Computed values

GeSiO4 (P-3m1) / optB88-vdW / formation energy -2.0 eV per atom
Ru4GeSi3 (R3) / MS2 / computed band gap 0.3 eV
HfNbW2Mo4 (P4/mmm) / DFT (r2SCAN) / lattice constant a 4.530 Å / lattice constant c 6.415 Å / density 12.91 g/cm³ / mean distance to the nearest neighbour 2.768 Å
BaSrZr2S6 (P-6m2), at 0.5 GPa / DFT (PBE) / change in volume -1.155 %
zinc-blende AlAs (F-43m) / DFT (PBEsol) / static dielectric constant 12; vs measured: static permittivity 10.06 (zincblende)
CdMgSSe (P3m1), +0.5% biaxial strain in the (11-20) plane / DFT (PBE) / electron effective mass 0.17 electron masses
PbZnS2 (R-3m) / DFT (PBE) (remark: doubtful: the gap is so narrow that the bands may be inverted) / electron effective mass 0.21 electron masses
YAuS2O8 (Amm2), at 10 GPa / DFT-LDA / volume 11 Å³ per atom
Ge2InTaO6 (P4/mmm) / HSE06@PBE / computed smallest direct gap 2.931 eV
InGaAl2P4 (Pm), +1.5% uniaxial strain along [010] / DFT (r2SCAN) / lattice constant a 6.449 Å / lattice constant b 3.983 Å / lattice constant c 13.57 Å / density 3.454 g/cm³ / mean distance to the nearest neighbour 2.384 Å / shortest distance from P to its first shell of neighbours 2.352 Å
orthorhombic manganese phosphide (Pnma), +3% uniaxial strain along [010] / DFT (PBE) / volume 12 Å³ per atom; vs measured: unstrained MnP (Pnma): volume 12.34 Å³/atom (diffraction)
Co2GeSi (P21), -0.8% biaxial strain in the (100) plane / PET-OMAD-S (machine-learned potential) / energy relative to the unstrained cell 1.548 meV/atom / mean in-plane stress, positive in tension -2.787 GPa
molybdenum disulphide (MoS2), nanosheet, +0.5% uniaxial strain in its plane, at right angles to a shortest lattice vector / REBO (force field) / energy relative to the unstrained cell 0.317 meV/atom / uniaxial stress, positive in tension 0.702 N/m
rutile niobium dioxide / CHGNet 0.3.0 (machine-learned potential) / volume 12 Å³ per atom; vs measured: NbO2 (I41/a): volume 11.69 Å³/atom (diffraction)
Fe2Rh2Hg5 (Fmmm) / DFT (PBE) / formation energy 0.2 eV per atom
HfFe6Ge6 (P6/mmm), no spin / DFT (PBEsol) / volume 13 Å³ per atom; vs measured: HfFe6Ge6 (P6/mmm): volume 13.47 Å³/atom (diffraction)
V6PdSi (Pm-3) / DFT (PBE) / volume 13 Å³ per atom
Ba2ZrTiO6 (P4mm), +2% uniaxial strain along [100], other dimensions held / rigid-ion Morse (force field) / lowest optical phonon at the zone centre (negative if imaginary) 101.7 cm⁻¹
YNi2P2 (I4/mmm) / DFT (r2SCAN) / density of states within about 0.2 eV of the Fermi level 0.283 states/eV per atom
TiCrN2 (R-3m) / rSCAN (remark: doubtful: it includes the strain energy of another functional's geometry) / energy relative to the P-3m1 order -29.02 meV/atom
Cs2InScBr6 (Fm-3m) / DFT (PBEsol) / bulk modulus 18 GPa
Ti2SiGe3 (Cm) / DFT (r2SCAN) / computed band gap 0.0 eV
Sc2Se2Te (R3m), -0.5% biaxial strain in the (0001) plane / PBE+D3(BJ) (remark: without LO-TO splitting) / highest zone-center phonon 281 cm⁻¹
niobium phosphide (NbP) (I41md) / DFT (PBEsol) / elastic constant C44 113.9 GPa / Poisson's ratio (Hill average) 0.259 / longitudinal speed of sound in a polycrystal 7.368 km/s / transverse speed of sound in a polycrystal 4.205 km/s / elastic Debye temperature 557.6 K; vs measured: C44 109 GPa (tetragonal non-centrosymmetric, single crystal, 77 K, ultrasound pulse-echo)
yttria (Y2O3) (P6/mmm), started as P321 / DFT (PBE) / volume 19 Å³ per atom; vs measured: Y2O3 (Ia-3): volume 14.91 Å³/atom (diffraction)
AgCoPdSn (Pm) / PET-OMat-S (machine-learned potential) / formation energy 0.0 eV per atom
InGa2AsSb2 (P3m1), +2.25% shear strain between [0001] and [1-100] / LAK / density of states within about 0.2 eV of the Fermi level 0.044 states/eV per atom
ZrSiC2 (P3m1), P3m1 order with 38% unlike pairs / HSE06@PBE / computed band gap 0.8 eV
Zn2TeSe (R-3m) / PET-OMat-S (machine-learned potential) / bulk modulus 67 GPa
In2BSb3 (P-3m1), +2% biaxial strain in the (11-20) plane, other dimensions held / DFT (PBEsol) (remark: doubtful) / energy relative to the unstrained cell 6.990 meV/atom
CsSnClI2 (Pmmm) / PET-OMat-S (machine-learned potential) (remark: without LO-TO splitting) / highest zone-center phonon 106 cm⁻¹
cubic Sr2CaWO6 / DFT (PBE) / volume 15 Å³ per atom; vs measured: Sr2CaWO6 (P21/c): volume 13.84 Å³/atom (293 K, diffraction)